When NbO2 (I41/a) is measured, the formation enthalpy is -387.8 kcal/mol for Nb2O4 (298 K). PBE0 gives distorted-rutile niobium(IV) oxide in #88 a formation enthalpy of -2.67 eV atom⁻¹. Measurements on Pb7O7BBr3 (C2/c) find a volume of 21.17 Å³/atom (293 K, diffraction). r²SCAN+D3 gives Pb7O7BBr3 in #15 a V/N of 21.2 Å3/atom.